GGA-PBEsol predicts that PbSO3 [P21/m] (+0.75% biaxial strain in the (010) plane) has a longest O bond length in the first coordination shell of 1.547 angstrom and a strain along the (010) plane normal of -0.544 %. MS2 predicts that orthorhombic Ga₅Pb₃ [#21] has an electronic DOS in a window of about ±0.2 eV centered on the Fermi energy of 0.448 states/eV per atom. GGA-PBEsol gives GeScInSe4 [I-4m2] (+3% biaxial strain in the (001) plane, other dimensions held) (remark: doubtful) an electronic DOS in a window of about ±0.2 eV centered on the Fermi energy of 0.232 states/eV per atom. GGA-PBE predicts that orthorhombic SrBaLi₈B₄O₁₂ [#65] has a ΔH_f of -2.42 eV atom⁻¹. PET-OMat-S (machine-learned potential) gives VCo6Ge3Si3 [P6mm] a lowest Γ-point phonon frequency excluding acoustic modes (imaginary reported as negative) of -96.73 cm-1. SevenNet-0 (machine-learned potential) gives tetragonal ordered AlSb₀.₅As₀.₅ [#115] a lowest Γ-point phonon frequency excluding acoustic modes (imaginary reported as negative) of 87.62 cm-1. DFT-LDA predicts that cubic caesium iodide [#225] (remark: without LO-TO splitting) has a highest-frequency Γ mode without LO–TO splitting of 72 cm-1. Experiment gives CsI (Pm-3m) a highest zone-centre phonon of 63.7 cm⁻¹ (give or take 1.7). DFT-LDA predicts that CdNiO2 [P3m1] (on the lattice of CdZnO2) has an average distance from each atom to its closest neighbor of 1.977 angstrom and an avg. NN distance at the Ni site (4 neighbors) of 1.955 angstrom. mBJ gives hexagonal Zn₃Cs₂N₂S [#191] a calculated energy gap of 1.80 eV. GGA-PBE predicts that hexagonal Co₆MgGe₃Si₃ [#187] (+2.4% equibiaxial strain in (0001), other strain components zero) has an average distance from each atom to its closest neighbor of 2.396 angstrom, a minimum first-shell distance around Ge of 2.430 angstrom and a longest Ge bond length in the first coordination shell of 2.650 angstrom. r²SCAN predicts that tetragonal Ru₂Co₃Si₁₀ [#139] has a crystallographic density D_x of 5.454 g cm⁻³, an average distance from each atom to its closest neighbor of 2.313 angstrom, a unit-cell parameter a of 3.748 angstrom, a cell parameter along the c axis of 28.60 angstrom and an avg. NN distance at the Ru site (8 neighbors) of 2.458 angstrom. PET-OMAD-S (machine-learned potential) gives rhombohedral AlZnScO₄ [#160] (ε_biax = -1% in the (0001) plane) (remark: without LO-TO splitting) a highest-frequency Γ mode without LO–TO splitting of 683 cm-1. PBEsol+D3 gives In6BAs7 [R3m] a ΔH_f of -0.04 eV atom⁻¹. GGA-PBE gives a 2D form of germanium(II) selenide (-1.5% equibiaxial in-plane strain) a lowest Γ-point phonon frequency excluding acoustic modes (imaginary reported as negative) of 71.25 cm-1. r²SCAN gives La2MnIrO6 [P21/c] a max. atomic spin moment m_s of 4.240 Bohr magnetons. GGA-PBEsol predicts that C14 Mn₂Nb has a crystallographic density D_x of 8.845 g cm⁻³, an average distance from each atom to its closest neighbor of 2.479 angstrom, a unit-cell parameter a of 4.752 angstrom, a cell parameter along the c axis of 7.788 angstrom and an avg. NN distance at the Nb site (16 neighbors) of 2.817 angstrom. Measurements on it find a = 4.86, c = 7.96 Å (MgZn2 type (C14)). GGA-PBEsol gives L12 SnMg₃ a bulk modulus K of 46 GPa. GGA-PBEsol predicts that rhombohedral WTaC₂ [#166] has an average volume per atom of 10.6 Å³ per atom. PET-MAD-S 1.6 (machine-learned potential) predicts that trigonal AlGa₃In₂Sb₆ [#156] has an average volume per atom of 31.0 Å³ per atom. WC predicts that trigonal calcium magnesium nitride [#164] has a calculated energy gap of 2.00 eV. In the lab, it shows a band gap of 3.2 eV (trigonal P-3m1, powder, 300 K, diffuse reflectance). GGA-PBE gives SrCaZrTiO6 [F-43m] a calculated energy gap of 2.48 eV. GGA-PBE predicts that GaAl2P3 [P3m1] has a unit-cell parameter a of 3.894 angstrom, a cell parameter along the c axis of 9.534 angstrom, a crystallographic density D_x of 2.873 g cm⁻³ and an average distance from each atom to its closest neighbor of 2.382 angstrom. SevenNet-l3i5 (machine-learned potential) gives rhombohedral AlGaAu₆H₁₂ [#166] (remark: without LO-TO splitting) a highest-frequency Γ mode without LO–TO splitting of 1535 cm-1. LDA+U gives H2NiO2 [P-3m1] (-0.75% biaxial strain in the (0001) plane) a magnetization M of 0.40 μB/atom.